Calculated properties

Crystal & Symmetry & System & Functional & Remark & Volume [Å³ per atom] & experiment \\
\hline
Pb$_{3}$S$_{2}$Te & Immm & - & PET-OMAD-S (machine-learned potential) & - & 28.4 & - \\
ZrTiSe$_{2}$S$_{2}$ & P2/m & (100) in-plane biaxial strain of +0.75% & HSE06+D3 & - & 23.0 & - \\
LiICl$_{2}$ & P6$_{3}$/mmc & 1 GPa & hybrid DFT (HSE06) & - & 26.2 & - \\
CH$_{4}$N$_{2}$Se & P2$_{1}$/c & - & r2SCAN+D3(BJ) & - & 12.5 & - \\
ε-dititanium nitride & - & - & MACE-MPA-0 (machine-learned potential) & - & 12.3 & volume 12.37 Å³/atom (diffraction) \\
antiperovskite Ba$_{3}$SnO & Pm$\bar{3}$m & ε_[001] = +3%, uniaxial & WC & - & 32.2 & unstrained Ba3SnO (Pm-3m): volume 32.34 Å³/atom (diffraction) \\
Fe5GaGe2 & I4/mmm & - & PET-OMat-S (machine-learned potential) & - & 11.7 & - \\
CrSi2-type WAl$_{2}$ & - & 4 GPa & LAK & - & 15.1 & - \\
BaSe$_{6}$ & C2/c & - & SOGGA & - & 26.3 & - \\
WC-type zirconium monotelluride & - & ε_[11$\bar{2}$0] = +2.4%, uniaxial & PET-OMAD-S (machine-learned potential) & - & 23.7 & unstrained ZrTe (P-6m2): volume 23.68 Å³/atom (diffraction) \\
ordered Ta$_{2.75}$Nb$_{0.25}$Cr & Pm$\bar{3}$m & ε_[111] = +2%, uniaxial & PET-OMat-S (machine-learned potential) & - & 16.7 & - \\
TaIr & P4/nmm & - & DFT (r2SCAN) & - & 16.5 & TaIr (Pmma): volume 15.47 Å³/atom (diffraction) \\
Pd$_{2}$Ga$_{3}$ & P6$_{3}$/mmc & - & rev-vdW-DF2 & - & 17.5 & - \\
infinite-layer SrCuO$_{2}$ & - & - & MACE-MPA-0 (machine-learned potential) & - & 13.6 & - \\
Ni$_{8}$Sb$_{2}$P & C2/m & - & DFT-PBEsol & doubtful: it relaxed to a cell whose proportions differ from the given one's by over 8% & 12.3 & - \\
In$_{2}$B$_{2}$As$_{3}$P & Fmm2 & - & PET-OMat-S (machine-learned potential) & - & 20.1 & - \\
vysotskite (palladium(II) sulfide) & - & ε_[100] = -1.2%, uniaxial & SevenNet-l3i5 (machine-learned potential) & - & 17.7 & unstrained PdS (P42/m): volume 17.07 Å³/atom (diffraction) \\
Hg$_{7}$Al & Fm$\bar{3}$m & - & PBEsol+D3(BJ)-ATM & - & 21.1 & - \\
HfTa & Pm$\bar{3}$m & (001) in-plane biaxial strain of -2.25% & HSEsol & - & 19.9 & - \\
C40 vanadium disilicide & P6$_{2}$22 & (11$\bar{2}$0) in-plane biaxial strain of +1% & CHGNet 0.3.0 (machine-learned potential) & - & 12.8 & unstrained VSi2 (P6422): volume 12.82 Å³/atom (diffraction) \\
IrRh3 & Pm-3m & - & DFT (LDA) & - & 13.4 & - \\
AgGaTe$_{2}$ (silver gallium ditelluride) & I$\bar{4}$2d & (001) in-plane biaxial strain of +1.5% & DFT-PBEsol & - & 30.0 & unstrained AgGaTe2 (I-42d): volume 29.51 Å³/atom (diffraction) \\
Sc$_{3}$Co$_{2}$Ag$_{3}$ & P$\bar{6}$2m & - & DFT (LDA) & - & 15.9 & - \\
Bi$_{2}$FeScO$_{6}$ & P4/mmm & - & MACE-MPA-0 (machine-learned potential) & - & 12.8 & - \\